First-principles data

| compound | symmetry | case | experiment | theory | remark | calculated lowest direct band-gap energy E_dir [eV] |
|---|---|---|---|---|---|---|
| CaGeSe2 | Pm | - | - | GW (G0W0@HSE06) | - | 1.159 |
| ZrBaO3 | Imma, orthorhombic | - | ZrBaO3 (cubic perovskite, Pm-3m): smallest direct gap = 4.89 eV (UV-visible transmittance) | PBEsol | - | 3.260 |
| Mg3CdSeTe3 | Amm2, orthorhombic | - | - | evGW0@r²SCAN | - | 2.892 |
| LiAsSe2 | R3m, rhombohedral | - | LiAsSe2 (Cc): optical gap = 1.06 eV (at an unstated temperature) | HSE06 | - | 1.722 |
| InCuZnMgS4 | I-4, tetragonal | strained +2.25% in shear between [001] and [110] | - | HSE06 | - | 2.224 |
| HgCs2GeSe4 | I-42m, tetragonal | uniaxial strain ε = -3.6% along [110] | - | PBEsol | - | 1.600 |
| Mg3BN3 | P63/mmc | +1.5% uniaxial strain along [1-100] | - | SCAN0 | - | 3.288 |
| Cu3O | P-31m, trigonal | - | - | HSE06 | doubtful | 0.862 |